Calculated properties

Formula; Symmetry; Case; Theory; Volume per atom [Å³ per atom]; measured
monoclinic Hf2TiIrSi4; Pm; -; DFT (PBEsol); 15.4; -
orthorhombic Mg2Cd3ZnTe6; C222; uniaxial [100] strain of +0.5%; DFT (r2SCAN); 33.6; -
trigonal Ba3SrNb2O9; P-3m1; +1.5% (0001) biaxial strain; DFT (PBE); 16.4; unstrained Ba3SrNb2O9 (P63/mmc): volume 16.33 Å³/atom (diffraction)
tetragonal MnFe3; P4/mmm; -; PET-OMat-S (machine-learned potential); 11.2; -